Computed values

## Mn2CdSi in P4/mmm
PET-OMat-S (machine-learned potential) results
average volume per atom: 14 A^3/atom

## Al4GeO8 in C2/m
SevenNet-0 (machine-learned potential) results
average volume per atom: 10 A^3/atom

## tetragonal Co1 Fe1 Ni2 in #99
PBEsol results
average volume per atom: 11 A^3/atom

## cubic Co in #225
PBE results
average volume per atom: 11 A^3/atom
observed: volume 11.13 Å³/atom (diffraction)

## orthorhombic Br1 Cl3 K2 Pd1 in #38
PBEsol results
average volume per atom: 30 A^3/atom

## tetragonal Al2 Co1 Ir1 in #123
MACE-MPA-0 (machine-learned potential) results
average volume per atom: 13 A^3/atom

## Al2CO in P-6m2
PBEsol results
average volume per atom: 11 A^3/atom

## orthorhombic Hf1 Nb2 Zn6 Zr3 in #35
PBE results
average volume per atom: 18 A^3/atom